Computed values

| Formula | Space group | System | Functional | Remark | Volume [Å³ per atom] | observed |
|---|---|---|---|---|---|---|
| Gd2AsO2 | I4/mmm | - | LAK | - | 19.4 | - |
| wurtzite magnesium monoxide | P6_3mc | pressure: 4.5 GPa | PBEsol+D3 | - | 10.7 | MgO (Fm-3m) at ambient pressure: volume 9.34 Å³/atom (diffraction) |
| NiLiF3 | Pm-3m | - | r²SCAN | doubtful | 11.5 | - |
| SrSnZrTiO6 | F-43m | - | MACE-MPA-0 (machine-learned potential) | - | 13.4 | - |